## ScHBrI (space group P63mc)
rVV10 results
elastic tensor component C13: 9.55 GPa
elastic tensor component C33: 39.86 GPa
elastic tensor component C44: 6.71 GPa
Hill-averaged Poisson ratio: 0.282

## CaY₂Ru (space group P4/mmm)
optB88-vdW results
remark: doubtful
average electron speed at the Fermi level: 2.500 10⁵ m/s

## YTaAs (space group I4/mmm)
HSE06 hybrid DFT results
modulus of rigidity (Hill average): 73.14 GPa
VRH-averaged elastic modulus E: 184.3 GPa
elastic tensor component C11: 191.6 GPa
elastic tensor component C12: 135.1 GPa
elastic tensor component C13: 67.31 GPa
elastic tensor component C33: 230.7 GPa

## tetragonal lanthanum vanadate (space group I4₁/amd)
r2SCAN meta-GGA results
remark: without LO-TO splitting
top zone-centre optical mode: 884 cm⁻¹
observed: LaVO4 (monazite, P21/c): highest zone-centre phonon 881 cm⁻¹ (infrared)